Computed values

According to SG4, HfBa2S2Se2 (I4/mmm) (+2.4% biaxial strain in the (001) plane, other dimensions held) (remark: without LO-TO splitting) has a top zone-centre optical mode of 309 cm^-1.
At the GGA-PBEsol level, Sc4S (R-3m) (at 0.5 GPa) (remark: without LO-TO splitting) shows a top zone-centre optical mode of 364 cm^-1.
According to r²SCAN, Be2Cd3Se2Te3 (Imm2) (at 2 GPa) (remark: without LO-TO splitting) has a top zone-centre optical mode of 493 cm^-1.
At the GGA-PBEsol level, Pd3Al (Pm-3m) (remark: without LO-TO splitting) shows a top zone-centre optical mode of 240 cm^-1.
At the r²SCAN level, Tl2HSBr (P2_1/m) (-1% uniaxial strain along [100]) (remark: without LO-TO splitting) shows a top zone-centre optical mode of 2620 cm^-1.
According to SG4, Sn6STe5 (P-3m1) (at 3 GPa) (remark: without LO-TO splitting) has a top zone-centre optical mode of 199 cm^-1.
According to SevenNet-0 (machine-learned potential), Pt10RhIr (I4/mmm) (at 3 GPa) (remark: without LO-TO splitting) has a top zone-centre optical mode of 170 cm^-1.
According to GGA-PBEsol, monoclinic disilver carbonate (at 8 GPa) (remark: without LO-TO splitting) has a top zone-centre optical mode of 1544 cm^-1.
According to HSE06+D3, ordered MoS0.5SeTe0.5 (Pm) (-1% biaxial strain in the (001) plane) (remark: without LO-TO splitting) has a top zone-centre optical mode of 426 cm^-1.
At the SevenNet-l3i5 (machine-learned potential) level, HfAs2 (P4/nmm) (remark: without LO-TO splitting) shows a top zone-centre optical mode of 172 cm^-1.
In experiments on unstrained Ga2O3 (monoclinic beta, C2/m), the highest zone-centre phonon is 766.9 cm⁻¹ (single crystal, 293 K, polarized micro-Raman). At the MACE-MPA-0 (machine-learned potential) level, Rh2O3(II)-type gallium sesquioxide (-2% uniaxial strain along [001]) (remark: without LO-TO splitting) shows a top zone-centre optical mode of 704 cm^-1.
According to r²SCAN, K2CdPbO4 (P2/m) (remark: without LO-TO splitting) has a top zone-centre optical mode of 475 cm^-1.
At the PET-OMat-S (machine-learned potential) level, Zn2Ba2O2SeTe (P3m1) (remark: without LO-TO splitting) shows a top zone-centre optical mode of 547 cm^-1.
In the lab, unstrained GaSe0.5S0.5 (alloy, layered hexagonal, P63/mmc) shows a highest zone-centre phonon of 340 cm⁻¹ (Raman spectroscopy). According to HSE06+D3(BJ), ordered GaSe0.5S0.5 (R3m) (+1% uniaxial strain along [1-100]) (remark: without LO-TO splitting) has a top zone-centre optical mode of 356 cm^-1.
According to LDA, TiHgCu2Se4 (I-42m) (remark: without LO-TO splitting) has a top zone-centre optical mode of 334 cm^-1.
According to r²SCAN, AlIn5As2Sb4 (P3m1) (+1% biaxial strain in the (0001) plane) (remark: without LO-TO splitting) has a top zone-centre optical mode of 342 cm^-1.